Calculated properties

Experiment gives H2O2Sr (Pnma) a formation enthalpy of -968.9 kJ/mol (298 K). Within r2SCANh, orthorhombic H2O2Sr (space group #62) is found to have a ΔHf of -1.98 eV per atom.
Experimentally, Sr3Ti2O7 (I4/mmm) has a volume of 12.92 Å³/atom (diffraction). Within revPBE+D3, Ruddlesden–Popper Sr3Ti2O7 (space group I4/mmm) is found to have a volume per atom of 12.9 Å³/atom.
In the lab, Mo3Si (Pm-3n) shows a formation enthalpy of -27.82 kcal/mol (298 K). Within B3LYP, A15 Mo3Si (space group #223) is found to have a ΔHf of -0.19 eV per atom.
Within B3LYP, rock-salt CsF (space group #225) (with r2SCAN cell and atomic positions) is found to have a computed min. direct gap of 7.89 eV.
Experiment gives ZnGeN2 (Pna21) a volume of 11.40 Å³/atom (diffraction). orthorhombic ZnGeN2 (space group Pna21) was studied in PBE0, where its volume per atom equals 11.4 Å³/atom.
Within r2SCAN+D3, monoclinic B6Ba2H4O13 (space group #4) is found to have a ΔHf of -2.46 eV per atom.
As measured, BiNbO4 (Pnna) has a static permittivity of 42.7 (ceramic, microwave, with 0.8 wt% V2O5 sintering aid, sintered 960 C). Within revPBE, orthorhombic BiNbO4 (space group #52) is found to have a static dielectric constant ε0 of 44.9.
Within r2SCAN+D4, CoNb2O6 (space group Pbcn) is found to have a magnetic moment of 0.33 Bohr magnetons per atom.
When Cl3Y (C2/m) is measured, the formation enthalpy is -232.69 kcal/mol (298 K, solution calorimetry). Within BEEF-vdW, monoclinic Cl3Y (space group #12) is found to have a ΔHf of -2.48 eV per atom.
Experiment gives ErPdSb (F-43m) a = 6.472 Å (single crystal, single-crystal X-ray diffraction). Within HSE06, cubic ErPdSb (space group #216) is found to have an a of 6.512 Å.
Measurements on Cd2GeO4 (Pnma) find a band gap of 3.15 eV (indirect). olivine-type Cd2GeO4 (space group Pnma) (on the r2SCAN structure) was studied in LC-ωPBE, where its computed band gap equals 8.20 eV.
Measurements on Ba2InSe5Y (Cmc21) find a = 4.252, b = 18.74, c = 13.271 Å (153 K, diffraction, on the paper's own axes). orthorhombic Ba2InSe5Y (space group #36) was studied in rev-vdW-DF2, where its a equals 4.275 Å, its b-axis length equals 18.770 Å and its lattice constant c equals 13.309 Å.
Within r2SCAN+D4, orthorhombic B4O7Sr (space group #31) is found to have a computed min. direct gap of 8.43 eV.
Within r2SCANh, Re2O7 (space group P212121) is found to have a computed min. direct gap of 4.10 eV.
Experimentally, As (R-3m) has a bulk modulus of 59 GPa. gray As (space group #166) was studied in rev-vdW-DF2, Reuss's bound, as under hydrostatic pressure, where its B0 equals 37 GPa.
haydeeite (Cl2Cu3H6MgO6) was studied in r2SCAN+D3, where its magnetic moment equals 0.17 Bohr magnetons per atom.